## layered LiCoO2 in R-3m
r2SCAN results
formation energy: -1.75 eV per atom
lab value: formation enthalpy = -679.6 kJ/mol (powder, 300 K)

## Sc3CdN in Pm-3m
r2SCAN+rVV10 results
volume: 17.5 Å³ per atom

## NaCuS in P63/mmc
r2SCAN+rVV10 with independent particles and HSE06's gap, where absorption reaches 1 per μm results
photon energy at which absorption reaches 1 per μm: 1.60 eV

## RhSbTe in P213
r2SCAN, averaged at 300 K results
mean hole mass: 0.30 mₑ

## L12 ZrAl3 in Pm-3m
LDA results
density: 4.34 g/cm³
states at Fermi level: 0.43 per eV per atom
lab value: ZrAl3 (tetragonal, I4/mmm): density = 4.1 g/cm³

## Ca2Pb4Se3Br6 in P-3m1
r2SCAN+rVV10, averaged at 300 K results
mean hole mass: 0.50 mₑ

## LiNi2FeO6 in R3
r2SCAN+U results
density: 5.08 g/cm³
energy above competing phases: 92 meV/atom

## Li3H2F in Cmcm
r2SCAN, of the electrons alone, at long wavelengths results
refractive index: 1.632
birefringence: 0.115

## SnI2O6F2 in P21
r2SCAN+rVV10 results
formation energy: -1.12 eV per atom

## MgAlSbTe in Pmn21
HSE06 results
calculated band gap: 2.33 eV

## NaBaLaH6 in P3
r2SCAN with spin-orbit coupling results
spin splitting at the conduction edge in r2SCAN: 12 meV
share of the valence edge's spins on one axis in r2SCAN: 100 %
spin splitting at the valence edge in r2SCAN: 2 meV
Rashba coefficient of the valence edge in r2SCAN: 0.10 eV Å
valley splitting of the valence edge in r2SCAN: 0.000 meV

## NaZnNb3O9 in Cc
HSE06 results
calculated least direct gap: 3.85 eV